{"compound": "TaNb3As2Sb2", "space_group": "Cm", "method": "PBEsol", "ρ_calc [g/cm^3]": 9.380, "average nearest-neighbour interatomic distance [Å]": 2.648, "a-axis length [Å]": 12.45, "lattice parameter b [Å]": 3.590, "cell length c [Å]": 7.047, "β (conventional cell) [°]": 106.4}
{"compound": "NbScCa₂O₆", "space_group": "I4/m, No. 87", "method": "PBEsol", "ρ_calc [g/cm^3]": 4.274, "average nearest-neighbour interatomic distance [Å]": 2.074, "a-axis length [Å]": 5.514, "cell length c [Å]": 8.027, "average nearest-neighbor distance at the 6-coordinate Nb site [Å]": 1.975}
{"compound": "cubic SnCaO₃", "method": "PBEsol", "ρ_calc [g/cm^3]": 5.259, "average nearest-neighbour interatomic distance [Å]": 2.180, "a-axis length [Å]": 4.027, "average nearest-neighbor distance at the 12-coordinate Ca site [Å]": 2.847, "lab value": "a = 3.8 Å (diffraction); SnCaO3 (perovskite type, Pnma): density 5.572 g/cm³ (X-ray cell volume)"}
{"compound": "Eu3In2O5F2", "space_group": "I4/mmm", "method": "PBEsol", "ρ_calc [g/cm^3]": 7.243, "average nearest-neighbour interatomic distance [Å]": 2.254, "a-axis length [Å]": 4.147, "cell length c [Å]": 21.42, "mean first-shell distance ⟨R⟩ for the Eu site [Å]": 2.809}